indium sulfide In3S4 (#65), -3% uniaxial deformation along [010] by PET-MAD-S 1.6 (machine-learned potential) → atomic volume 22.4 Å³/atom; vs lab value: unstrained In3S4 (Fd-3m): volume 22.02 Å³/atom (diffraction)
Ge2SeTe, 2D form, +1.5% uniaxial strain along the shortest lattice vector by GGA-PBEsol → electron band mass 0.10 mₑ
Hf2TaRu (P4/mmm) by GGA-PBEsol → DOS near EF (about ±0.2 eV) 0.884 states/eV per atom, ⟨vF⟩ 4.375 10⁵ m/s, Hill shear modulus 80.13 GPa, modulus of elasticity (Hill average) 208.8 GPa, elastic stiffness coefficient c11 303.1 GPa, elastic stiffness coefficient c12 116.4 GPa
intermetallic UNi5 (#216), +3% biaxial strain in (001), no Poisson relaxation by MACE-MPA-0 (machine-learned potential) (remark: without LO-TO splitting) → highest Γ-point phonon frequency 302 cm-1
potassium zinc cobalt hydride KZnCoH6 (#149) by SevenNet-0+D3(BJ) (machine-learned potential) (remark: doubtful) → lowest optical phonon frequency at Γ (imaginary shown as negative) 107.0 cm-1
Bi2Te3O10 (#15) by GGA-PBEsol (remark: doubtful) → directionally averaged hole effective mass (harmonic mean) 1.496 mₑ
magnesium mercury manganese telluride MgHgMn2Te4 (#160) by MACE-MPA-0+D3(BJ) (machine-learned potential) (remark: not the ground state) → heat of formation -0.25 eV per atom
BaCoO2 (Cmme) by HSE06 → largest atomic spin magnetic moment 2.608 Bohr magnetons
intermetallic V5ReRu4 (#123) by GGA-PBEsol (remark: without LO-TO splitting) → highest Γ-point phonon frequency 288 cm-1
iron gallium germanide Fe5Ga2Ge (#139) by GGA-PBEsol → D_calc 9.076 g/cc, average nearest-neighbor distance 2.422 Å, a-axis length 3.980 Å, lattice parameter c 11.35 Å, mean distance between the germanium site and the 8 closest atoms 2.413 Å
intermetallic CoMn3 (#129) by BEEF-vdW → DOS near EF (about ±0.2 eV) 1.480 states/eV per atom
niobium antimonide Nb3Sb (#223), -2% uniaxial deformation along [001] by r²SCAN → D_calc 9.144 g/cc, average nearest-neighbor distance 2.694 Å, shortest Sb–X distance (X in the first shell) 2.909 Å, longest Sb bond length in the first coordination shell 2.962 Å, average strain perpendicular to the loading direction 0.477 %; vs lab value: unstrained Nb3Sb (β-W, Pm-3n): density 9.126 g/cm³